| formula | space group | case | theory | remark | calculated band gap [eV] | experiment |
|---|---|---|---|---|---|---|
| rhombohedral Al7Ag | R-3m | (11-20) facet, 7.2 Å thick film | DFT-HSE06 | - | 0.0 | - |
| tetragonal CrV8 | I4/mmm | (100) facet, 8.8 Å thick film | HSE03 | - | 0.0 | - |
| TiSi2-type Al2Ru | - | - | DFT-HSE06 | - | 0.6 | band gap = 0.3 eV (polycrystal, 95% dense, Arrhenius fit of resistivity above 500 K) |
| monoclinic ZnMnCr2F8 | C2/m | (100) facet, 10.2 Å thick film | PBEsol+DMFT | not the ground state | 3.0 | - |